Calculations on molybdenum chromium boride (MoCrB4) (P6/mmm) with rSCAN yield a DOS within ~0.4 eV of EF of 0.273 states/eV per atom and a max. atomic spin moment ms of 2.459 μB.
With GW (G0W0 from PBE), we obtain for Li4BaSe2I2 (P4/mmm) a calculated electronic band gap of 3.05 eV.
With RPBE, we obtain for AlB2-type chromium diboride (at 16 GPa) a DOS within ~0.2 eV of EF of 0.672 states/eV per atom, an average vF of 3.176 10⁵ m/s, a spin polarization P close to the Fermi level of 44.15 % and a max. atomic spin moment ms of 1.315 μB. In the lab, CrB2 (hexagonal C32 (AlB2-type), P6/mmm) at ambient pressure shows an ordered moment of 0.5 μB (single crystal, for Cr, neutron scattering).
Calculations on CuAu-ordered silver indium selenide (+3% biaxial strain in the (110) plane) with LDA yield an energy relative to the unstrained structure of 5.766 meV/atom and a ⟨σ∥⟩ (tension positive) of 1.191 GPa.
Calculations on La2Ru6InSi3 (Pmm2) (+3% uniaxial strain along [001], other dimensions held) with PBEsol (remark: doubtful) yield a distance from lanthanum to the furthest atom in its first coordination sphere of 4.006 Å.
With r2SCAN+D3(BJ), we obtain for Sc2Bi2AsCl (P3m1) a DOS within ~0.4 eV of EF of 0.704 states/eV per atom.
With PBE+D3(BJ), we obtain for Sn2S3Se (Cm) (-1.2% biaxial strain in the (100) plane) a calculated electronic band gap of 0.56 eV.
With PBE, we obtain for FeCoNi2 intermetallic (Cmmm) (on the lattice of FeCoPt2) an average nearest-neighbor distance of 2.681 Å and an avg. NN distance at the Ni site (12 neighbors) of 2.691 Å.
Calculations on yttrium scandium nitride (YSc4N5) (Immm) (-2% biaxial strain in the (100) plane) with PBE yield a cell parameter a of 3.280 Å, a unit-cell parameter b of 4.524 Å, a length of lattice vector c of 15.95 Å, a density of 4.754 g/cm^3, an average nearest-neighbor distance of 2.246 Å and a smallest first-neighbour distance of scandium of 2.236 Å.
Calculations on NiSi3P4 (I-42m) with SevenNet-l3i5+D3(BJ) (machine-learned potential) yield an average volume per atom of 17.1 A^3/atom. When it is measured, the volume is 17.22 Å³/atom (diffraction).
With r2SCAN, we obtain for cobalt fluoride (P42/mnm) (-2.4% biaxial strain in the (001) plane) an average volume per atom of 11.2 A^3/atom. Experiment gives unstrained CoF2 (P42/mnm) a volume of 11.69 Å³/atom (diffraction).
With PBE, we obtain for Al2NP (R3m) (-1.5% biaxial strain in the (0001) plane) a calculated electronic band gap of 0.00 eV.